Simulation summary

According to DFT-HSE06, W4Ru3 (space group R3m) has a calculated band gap of 0.00 eV.
At the DFT-HSE06 level, BaCaPtAl (space group R3m) shows a calculated band gap of 0.00 eV.
At the DFT-r2SCAN level, BaMg2Au (space group R3m) shows a resistivity at 300 K of 31.0 μΩ cm.
At the OFR2 level, MnCo3 (space group Pm-3m) (remark: doubtful) shows a volume of 10.5 Å³ per atom.
According to vdW-DF3-opt1, HfPbSe3Te (space group P3m1) has an energy of formation of -0.59 eV per atom.
According to rVV10, CaMgIn2I6 (space group Pm) has a hole mass (harmonic mean over directions) of 0.541 m_e, a shear modulus (Hill average) of 6.04 GPa, a Young's modulus (Hill average) of 16.24 GPa and a Poisson's ratio (Hill average) of 0.345.
According to DFT (LDA), CsRb2AuF4 (space group Imm2) has an energy of formation of -2.19 eV per atom.
At the DFT (LDA) level, NaZnIrH6 (space group F-43m) shows a mean electronic relative permittivity of 5.784, a long-wavelength refractive index (mean over directions) of 2.405 and a birefringence (extraordinary less ordinary index) of 0.000.
At the RPA@r²SCAN level, cubic BaF2 (space group Fm-3m) (started as C2/m) shows an energy relative to the fluorite structure of 0.760 meV/atom.
According to DFT-HSE06, A15 Nb3Ge (space group Pm-3n) (uniaxially strained by -1.5% along [001]) has a calculated band gap of 0.00 eV. As measured, unstrained Nb3Ge (A15, Pm-3n) has a band gap of 0 eV (a metal, no gap).
According to DFT (LDA), Ge2SnTeS3 (space group Cm) (remark: doubtful: it includes the strain energy of another functional's geometry) has an energy of formation of -0.29 eV per atom.
According to DFT-r2SCAN, Zr2N2Se (space group P63/mmc) has a lowest optical phonon at the zone centre (negative if imaginary) of 71.63 cm⁻¹.
At the DFT-HSE06 level, chalcopyrite MgSiN2 (+3% equibiaxial strain in (001), other strain components zero) shows a calculated smallest direct gap of 4.926 eV. As measured, MgSiN2 (Pna21) has a smallest direct gap of 6.35 eV (film, optical transmittance).
At the DFT-HSE06 level, Mg2SeTe (space group R3m) (-3.6% biaxial strain in the (0001) plane, other dimensions held) shows a calculated smallest direct gap of 2.641 eV, an energy relative to the unstrained cell of 25.71 meV/atom and a mean in-plane stress, positive in tension of -4.080 GPa.
At the DFT-HSE06 level, wurtz-stannite ZnCu2SiS4 (remark: without LO-TO splitting) shows a top optical phonon of 531 cm⁻¹.
At the DFT-HSE06 level, ScGe2SbSeS4 (space group Cm) shows a density of 3.953 g/cm³, a mean distance to the nearest neighbour of 2.461 Å, a lattice constant a of 12.47 Å, a lattice constant b of 5.460 Å, a lattice constant c of 8.739 Å and a β of the conventional cell of 132.8 °.
At the DFT-HSE06 level, Pb4GeTe5 (space group Immm) (lattice fixed to that of Pb4SnTe5) shows a calculated band gap of 1.02 eV.
At the DFT (LDA) level, Ta3Nb2Mo (space group Cmmm) (remark: doubtful: it includes the strain energy of another functional's geometry) shows an energy of mixing from Nb5Mo and Ta5Mo in the Cmmm structure of -17.93 meV/atom.
At the DFT-HSE06 level, InGa2AlAs4 (space group Pmm2) ((001) plane strained biaxially by +0.8%) shows a longest distance from As to its first shell of neighbours of 2.616 Å and a strain normal to the (001) plane of -0.743 %.
At the TASK level, CsKLi2Se2 (space group P4mm) shows a hole mass (harmonic mean over directions) of 1.141 m_e.
According to mBEEF, RbCa2TaO5 (space group Immm) has a calculated smallest direct gap of 3.772 eV.
At the SG4 level, MgBeSe2 (space group I-42d) shows a mean electron mass of 0.38 electron masses.
At the DFT-HSE06 level, SrS3 (space group Aea2) shows a lowest optical phonon at the zone centre (negative if imaginary) of 10.96 cm⁻¹.
According to PET-OMat-S (machine-learned potential), Lu2AgSn (space group Fm-3m) (remark: without LO-TO splitting) has a top optical phonon of 128 cm⁻¹.
According to DFT-PBEsol, Ti2VMoN2 (space group Imm2) (uniaxially strained by -2% along [001]) has a volume of 11.6 Å³ per atom.
At the HISS level, BaCaCu2P2 (space group P-3m1) (remark: doubtful) shows a calculated band gap of 0.44 eV.
According to AM05, MoNi2Al (space group P4/mmm) has an energy of formation of -0.34 eV per atom.
According to DFT-PBEsol, KNS3 (space group R3m) has an energy of formation of -0.03 eV per atom.
At the DFT-PBEsol level, RbKZn2P2 (space group P-3m1) shows a lowest optical phonon at the zone centre (negative if imaginary) of 57.52 cm⁻¹.
According to r²SCAN+SOC, SrScPt2Zn (space group F222) has a density of states within about 0.4 eV of the Fermi level of 0.509 states/eV per atom.
According to DFT (LDA), NiS (space group Fm-3m) has an energy of formation of -0.41 eV per atom. In the lab, NiS (α) shows a formation enthalpy of -82 kJ/mol, or -0.425 eV/atom.
According to DFT-HSE06, Mg2Cd2Hg2TeS5 (space group C2) (+3% [010] uniaxial strain, lateral dimensions fixed) has a calculated band gap of 1.51 eV.